Calculated properties

[PBEsol] ilmenite NaSbO3 (R-3), -1% biaxial strain in the (0001) plane: volume = 13 Å³/atom [experiment: unstrained NaSbO3 (R-3): volume = 12.92 Å³/atom (diffraction)]
[PET-MAD-S 1.6 (machine-learned potential)] ZrTa2C3 (zirconium tantalum carbide) (#12): energy relative to the C2/m order with 50% unlike pairs = -18.17 meV/atom
[r²SCAN] corundum-type chromia, +2% (10-10) biaxial strain, out-of-plane dimension fixed (remark: doubtful): electron effective mass = 2.33 m_e
[HSE06@PBE] wurtzite GaP (P63mc), -0.5% uniaxial strain along [11-20]: calculated smallest direct gap = 2.172 eV [experiment: GaP (P63mc): band gap = 2.19 eV (nanostructure, film, 10 K, photoluminescence excitation)]
[SevenNet-l3i5 (machine-learned potential)] HfTiC2 (hafnium titanium carbide) (#59): formation energy = -0.9 eV/atom
[PBE+D3(BJ)] YOBiS2 (#129): bulk modulus = 72 GPa
[PBEsol] La2MnHfO6 (lanthanum manganese hafnium oxide) (#123): density of states within about 0.2 eV of the Fermi level = 0.384 states/eV per atom, spin polarisation near the Fermi level = -49.65 %, largest spin moment on one atom = 2.300 μB
[PBEsol] AuGaNI (#160): volume = 21 Å³/atom